Simulation summary

Sc3Os2Au (P4/mmm) / SCAN+rVV10 / volume 17 Å³/atom
monoclinic Ga2S3 (Cc) / PBEsol / volume 21 Å³/atom [measured: volume 21.34 Å³/atom (294 K, diffraction)]
NaSnP (P63mc) / r2SCAN+D3(BJ) / volume 25 Å³/atom
BaSrPH (P63mc) / r²SCAN / volume 29 Å³/atom
Ta2NbPt (P4/mmm) / PET-OMat-S (machine-learned potential) / volume 17 Å³/atom
BiGaF6 (bismuth gallium fluoride) (R-3) / r²SCAN (remark: doubtful: it relaxed to a cell whose proportions differ from the given one's by over 8%) / volume 15 Å³/atom
Zr-Ag-Ni compound ZrAgNi4 (F-43m) / MACE-MPA-0 (machine-learned potential) / volume 14 Å³/atom
In4P3Sb (R3m) / HSEsol / volume 27 Å³/atom
RbCsSe (rubidium cesium selenide) (P4/nmm) / SCAN / volume 43 Å³/atom
WHf2O6 (tungsten hafnium oxide) (C2) / PBEsol / volume 22 Å³/atom
K2ZrH6 (potassium zirconium hydride) (P-62m) / MS2 / volume 13 Å³/atom
Pb3ZnSe2Te2 (R3m) / PET-MAD-S 1.6 (machine-learned potential) / volume 31 Å³/atom
LiCuAl2O4 (R-3m), 1 + 1 superlattice / MACE-MPA-0 (machine-learned potential) / volume 10 Å³/atom
TiN (titanium nitride) (P-62m) / LDA / volume 10 Å³/atom [measured: TiN (Fm-3m): volume 9.49 Å³/atom (diffraction)]
tetragonal YC2, -2% equibiaxial strain in (001) / PBEsol / volume 13 Å³/atom [measured: unstrained YC2 (I4/mmm): volume 13.95 Å³/atom (diffraction)]
Ga3BN3P (P3m1) / r²SCAN / volume 12 Å³/atom
BaAlGaTe4 (barium aluminum gallium telluride) (P-42m) / r²SCAN / volume 36 Å³/atom
WC-type NbN, -3% [11-20] uniaxial strain / vdW-DF3-opt2 / volume 11 Å³/atom [measured: unstrained NbN (P-6m2): volume 10.44 Å³/atom (diffraction)]
Mg-Y-Au-Cu compound MgYAuCu (F-43m) / TM / volume 19 Å³/atom
NaLiZnSiSe4 (Pc) / HSE06 / volume 25 Å³/atom
CsGdO2 (cesium gadolinium oxide) (P63/mmc) / r²SCAN / volume 19 Å³/atom
Mg7BeSe8 (magnesium beryllium selenide) (P3m1) / PBEsol / volume 25 Å³/atom
ilmenite CdSnO3 (R-3), +2.4% biaxial strain in the (10-10) plane / r²SCAN / volume 13 Å³/atom
MgZnO2 (P4/mmm), -3% uniaxial strain along [110] / LDA / volume 9 Å³/atom